According to HSE06@PBE, Ga₇AlP₈ [No. 115] ((001) plane strained biaxially by +2.4%, remaining dimensions unchanged) has a calculated minimum direct band gap of 2.097 eV. According to HSE06@PBE, a 2D sheet of In₆Te₃SeS₂ has a calculated minimum direct band gap of 2.124 eV. According to GGA-PBEsol, Sr₂ZnWO₆ [No. 14] (uniaxial strain ∥ [010]: +1.5%, transverse dimensions constant) has a calculated minimum direct band gap of 3.178 eV. According to DFT-LDA, 15R-ZnS [No. 160] ((0001) plane strained biaxially by -3%, remaining dimensions unchanged) has a calculated minimum direct band gap of 1.923 eV. In experiments on unstrained ZnS (zinc-blende, F-43m), the band gap is 3.67 eV (298 K, direct, optical absorption). At the WC level, antifluorite Li2Se [Fm-3m] shows a calculated minimum direct band gap of 3.341 eV. At the r2SCAN+rVV10 level, SnZnO₂ [No. 99] (external pressure of 4.5 GPa) shows a calculated minimum direct band gap of 1.845 eV. According to HSE06@PBE, CdAl₂Se₄ [No. 227] has a calculated minimum direct band gap of 2.165 eV. Measurements on CdAl2Se4 (I-4) find a band gap of 3.08 eV (13 K, optical energy gap). According to HSE, Sc₂Si₂O₇ [No. 11] (at the lattice parameters of Y₂Si₂O₇) has a calculated minimum direct band gap of 6.031 eV. At the DFT-LDA level, InPb₂VO₆ [No. 38] shows a calculated minimum direct band gap of 2.407 eV. According to PBE0, cubic perovskite PbTiO₃ (external pressure of 4 GPa) has a calculated minimum direct band gap of 3.400 eV. At the HSE level, a 2D sheet of BiAs₅Se₂Te₇ shows a calculated minimum direct band gap of 0.998 eV. At the rev-vdW-DF2 level, Ge₄S₂SeTe [No. 6] (+1% (001) biaxial strain) shows a calculated minimum direct band gap of 0.804 eV. At the GW (G₀W₀@LDA) level, rhombohedral BaTiO₃ [No. 160] (+1.2% (0001) biaxial strain) shows a calculated minimum direct band gap of 4.813 eV. In the lab, unstrained BaTiO3 (tetragonal, P4mm) shows a smallest direct gap of 3.13 eV (single crystal, 298 K, from k^2 extrapolation, optical absorption edge). According to HSE06@PBE, WMoTe₄ [No. 164] has a calculated minimum direct band gap of 1.430 eV. At the GGA-PBE level, Y₂TaNbO₈ [No. 5] (+1% (001) biaxial strain) shows a calculated minimum direct band gap of 3.942 eV. According to r²SCAN, TlGeI3 [R3m] (+1.6% uniaxial strain along [0001]) has a calculated minimum direct band gap of 1.192 eV. At the GGA-PBEsol level, InGaS₃ [No. 8] ((010) plane strained biaxially by +1.5%, remaining dimensions unchanged) shows a calculated minimum direct band gap of 1.061 eV. When unstrained InGaS3 (P61) is measured, the band gap is 2.73 eV (imaging spectroscopic ellipsometry). According to SCAN, SrZrN2 [R-3m] (-0.8% biaxial strain in the (0001) plane) has a calculated minimum direct band gap of 0.987 eV. At the HSEsol level, Zr3TiSe8 [Amm2] shows a calculated minimum direct band gap of 1.436 eV. According to PBE0, Sc₂AlGaSiO₈ [No. 8] has a calculated minimum direct band gap of 6.425 eV. At the GW (G₀W₀@PBE) level, CaMg₂Bi₂ [No. 164] (+3% uniaxial deformation along [0001]) shows a calculated minimum direct band gap of 1.040 eV. At the GLLB-SC level, cubic BaZrO₃ [No. 221] (P = 8 GPa, initial structure Pm-3m) shows a calculated minimum direct band gap of 6.421 eV. In the lab, BaZrO3 (cubic perovskite, Pm-3m) at ambient pressure shows a smallest direct gap of 4.89 eV (UV-visible transmittance). At the GGA-PBE level, Zn₂SeTe [No. 115] (+1% (100) biaxial strain) shows a calculated minimum direct band gap of 0.898 eV. In the lab, unstrained ZnSe0.5Te0.5 (alloy, F-43m) shows a band gap of 2.3 eV. At the GGA-PBE level, TiSi2O6 [C222] shows a calculated minimum direct band gap of 4.336 eV. According to GGA-PBE, tetragonal PtS ((001) plane strained biaxially by +1.5%, remaining dimensions unchanged) has a calculated minimum direct band gap of 0.281 eV. Experimentally, unstrained PtS (P42/mmc) has a band gap of 1.4 eV (powder, diffuse reflectance). According to PBE0@PBE, TlTaS₃ [No. 62] (uniaxial strain ∥ [100]: +2.25%, transverse dimensions constant) has a calculated minimum direct band gap of 2.070 eV. As measured, unstrained TlTaS3 (Pnma) has an optical gap of 0.78 eV (at an unstated temperature). According to r2SCAN+rVV10, CoCl3 [P3212] (on the lattice of CrCl3) has a calculated minimum direct band gap of 1.632 eV. At the HSE06@PBE level, CsLuC₂O₆ [No. 15] (+2% uniaxial deformation along [100]) shows a calculated minimum direct band gap of 6.728 eV. According to GW (G₀W₀@PBEsol), wurtzite AlN has a calculated minimum direct band gap of 5.779 eV. In experiments on it, the band gap is 6.2 eV (wurtzite, 298 K). At the HSE level, InAl₂P₃ [No. 156] (external pressure of 2 GPa) shows a calculated minimum direct band gap of 2.708 eV. According to PBE0@PBE, monoclinic HfO₂ has a calculated minimum direct band gap of 6.596 eV. In the lab, it shows a smallest direct gap of 5.61 eV (monoclinic, powder, 300 K, diffuse reflectance). According to HSE06@PBE, MgZnSe₂ [No. 115] has a calculated minimum direct band gap of 2.648 eV.